Ta4Mo (R-3m) was studied in PBEsol, where its lowest zone-center optical phonon frequency (negative if imaginary) equals 127.3 cm-1, its e-ph resistivity at 300 K (I ∥ ab) equals 16.29 uOhm cm, its phonon-induced electrical resistivity in the c direction at 300 K equals 17.53 uOhm cm, its electron-phonon coupling constant λ equals 0.726 and its electron mean free path at 300 K equals 4.393 nm. Lu2O3 (C2/m, #12) was studied in r²SCAN, where its V/N equals 12.9 Å^3/atom. Experiment gives Lu2O3 (I213) a volume of 14.02 Å³/atom (diffraction).